First-principles data

SSe3W2, sheet by DFT (LDA) (remark: doubtful) → E_vac − E_CBM 3.97 eV
MoReS4 (space group P-3m1, No. 164), at 4 GPa by DFT (LDA) (remark: doubtful) → electronic density of states near the Fermi level (within about 0.4 eV) 0.431 states/eV per atom
gamma-CuTi-type AgTi by EAM (force field) → average volume per atom 17.7 Å³ per atom; vs experiment: AgTi (P4/mmm): volume = 17.17 Å³/atom (diffraction)
AgBiO2 (space group R-3m) by DFT (PBE) (remark: doubtful: it includes the strain energy of another functional's geometry) → ΔHf -0.70 eV/atom
Cd3S3SeZn (space group R3m, No. 160) by Stillinger-Weber (force field) → bulk modulus K 65 GPa
NiPtSi (space group P3m1, No. 156) by MACE-MPA-0 (machine-learned potential) → G_VRH 45.39 GPa, VRH Young's modulus 124.8 GPa, C11 266.8 GPa, C12 166.1 GPa, C13 134.7 GPa, C33 166.1 GPa
Sb4Se3Te3 (space group P-1, No. 2) by PET-OMat-S+D3(BJ) (machine-learned potential) → G_VRH 18.18 GPa, VRH Young's modulus 45.73 GPa, ν (Hill average) 0.257, longitudinal sound speed in the polycrystalline material 2.966 km/s, vt (polycrystal) 1.696 km/s, Debye temperature from elastic wave velocities 182.4 K
O2PbSeZr (space group P4mm, No. 99), +2% (100) biaxial strain, out-of-plane dimension fixed by DFT (LDA) → calculated electronic band gap 1.99 eV
LiPSe2 (space group Cc, No. 9) by PET-OMat-S (machine-learned potential) → average volume per atom 22.0 Å³ per atom
CuFeSi2 (space group Pmn2_1, No. 31) by rSCAN → electronic density of states near the Fermi level (within about 0.2 eV) 0.177 states/eV per atom, spin polarization near EF 95.08 %, highest spin magnetic moment among all atomic sites 1.205 Bohr magnetons
Fe4In2NbTa (space group R-3m, No. 166), biaxial ε∥ = +1.2%, (0001) plane by TPSS (remark: doubtful) → electronic density of states near the Fermi level (within about 0.2 eV) 0.127 states/eV per atom
Cs4Ge2MnO7 (space group P-1, No. 2) by DFT (r2SCAN) → highest spin magnetic moment among all atomic sites 4.460 Bohr magnetons
IrLiZn2 (space group Fm-3m, No. 225) by DFT (PBEsol) → electronic density of states near the Fermi level (within about 0.2 eV) 0.277 states/eV per atom, mean Fermi speed 9.018 10⁵ m/s
fluorite-type lanthanum dihydride, +0.75% axial strain in the [001] direction by PET-OMAD-S (machine-learned potential) → frequency of the lowest Γ-point optical mode (negative values denote imaginary frequencies) 596.8 cm^-1
GeO8Si2Zr (space group I-4, No. 82), biaxial ε∥ = +1.5%, (001) plane by DFT (PBEsol) → electron effective mass 0.41 m_0
Pb2HfTiO6 (space group P4mm) by DFT (PBEsol) → calculated electronic band gap 2.37 eV